Computed values

[r²SCAN+U+rVV10] CrIn₄Cl₇ (space group C2/m): local magnetic moment on Cr = 3.18 Bohr magnetons
[r²SCAN+U] Bi3MnO6 (space group Cmc21): local magnetic moment on Mn = 3.28 Bohr magnetons
[r²SCAN+rVV10] B2 CeTe: local magnetic moment on Ce = 1.47 Bohr magnetons; vs observed: CeTe (Fm-3m): ordered moment = 0.3 μB (for Ce)
[r²SCAN+U] NpTlLiI₆ (space group P-31c): local magnetic moment on Np = 3.19 Bohr magnetons, local magnetic moment on I = -0.05 Bohr magnetons
[DFT (r2SCAN)] V4Mn2Fe3 (space group P-3m1): local magnetic moment on Mn = 2.79 Bohr magnetons
[DFT (r2SCAN)] PuLiCsO₃ (space group P2₁/m): local magnetic moment on Pu = 3.49 Bohr magnetons
[DFT (r2SCAN)] V2Co3Al (space group Cmmm): local magnetic moment on V = 0.33 Bohr magnetons, local magnetic moment on Al = -0.04 Bohr magnetons
[DFT (r2SCAN)] AuCo₆Y₁₂ (space group Im-3): local magnetic moment on Y = 0.15 Bohr magnetons, local magnetic moment on Co = -0.92 Bohr magnetons, local magnetic moment on Au = 0.16 Bohr magnetons
[DFT (r2SCAN)] PuULa₂N₆ (space group P2₁/c): local magnetic moment on Pu = 1.93 Bohr magnetons
[r²SCAN+U] V₂HfMnO₆ (space group P1): local magnetic moment on Mn = 4.15 Bohr magnetons
[DFT (r2SCAN)] RuCoMn₂ (space group P4/mmm): local magnetic moment on Mn = 3.21 Bohr magnetons, local magnetic moment on Co = 1.54 Bohr magnetons, local magnetic moment on Ru = -0.54 Bohr magnetons
[DFT (r2SCAN)] Cs3Na2AgF9 (space group P-3m1): local magnetic moment on Ag = 0.53 Bohr magnetons
[DFT (r2SCAN)] CaRbCs₂F₆ (space group Fm-3m): local magnetic moment on Rb = 0.04 Bohr magnetons, local magnetic moment on F = 0.16 Bohr magnetons
[r²SCAN+U+rVV10] CoC₈O₄F₄·4H₂O (space group P-1): local magnetic moment on Co = 2.64 Bohr magnetons
[r²SCAN+U] PuNaRb₂Br₆ (space group P2₁/c): local magnetic moment on Pu = 4.81 Bohr magnetons
[DFT (r2SCAN)] CuUPN (space group P4/nmm): local magnetic moment on U = 1.06 Bohr magnetons, local magnetic moment on Cu = -0.05 Bohr magnetons, local magnetic moment on P = -0.09 Bohr magnetons, local magnetic moment on N = -0.13 Bohr magnetons
[r²SCAN+U] Ca4Mn3O3(BO3)3(CO3) (space group P63): local magnetic moment on Mn = 3.31 Bohr magnetons
[r²SCAN+U] SrNiCmO4 (space group I4mm): local magnetic moment on Ni = 1.19 Bohr magnetons, Cm magnetic moment = 6.36 Bohr magnetons
[DFT (r2SCAN)] PbPuO5 (space group C2/c): local magnetic moment on Pu = 0.09 Bohr magnetons
[r²SCAN+U] Sn₂MnF₆ (space group C2/c): local magnetic moment on Mn = 4.19 Bohr magnetons
[DFT (r2SCAN)] Ni₁₂Zr (space group I4/mmm): local magnetic moment on Zr = -0.14 Bohr magnetons
[DFT (r2SCAN)] NpRb₃Ge₂O₈ (space group C2/m): local magnetic moment on Np = 1.80 Bohr magnetons
[DFT (r2SCAN)] UMn₂K₂S₆ (space group C2/m): local magnetic moment on Mn = 4.03 Bohr magnetons, local magnetic moment on U = 1.42 Bohr magnetons
[DFT (r2SCAN)] GaFeMnTi (space group F-43m): local magnetic moment on Ti = -1.05 Bohr magnetons, local magnetic moment on Mn = 3.32 Bohr magnetons, local magnetic moment on Fe = 2.44 Bohr magnetons, local magnetic moment on Ga = -0.06 Bohr magnetons
[r²SCAN+rVV10] GaMnBa₂Te₅ (space group Cmc2₁): local magnetic moment on Mn = 4.18 Bohr magnetons
[r²SCAN+rVV10] Ba3Au (space group Cmcm): local magnetic moment on Au = -0.03 Bohr magnetons
[DFT (r2SCAN)] AgCuCd2F8 (space group P-1): local magnetic moment on Ag = 0.58 Bohr magnetons, local magnetic moment on Cu = -0.76 Bohr magnetons
[r²SCAN+U] Ni₂Ag₅F₁₂ (space group C2/m): local magnetic moment on Ni = 1.72 Bohr magnetons
[r²SCAN+U] Mn₇AgO₁₂ (space group Im-3): local magnetic moment on O = -0.05 Bohr magnetons
[r²SCAN+U] CrZnBaF₇ (space group P2₁/c): local magnetic moment on Cr = 2.38 Bohr magnetons
[r²SCAN+U] NiCr2V3(PO4)6 (space group P1): local magnetic moment on Ni = 1.72 Bohr magnetons
[DFT (r2SCAN)] NiCoZr₆ (space group I4/mmm): local magnetic moment on Co = 1.50 Bohr magnetons, local magnetic moment on Ni = -0.38 Bohr magnetons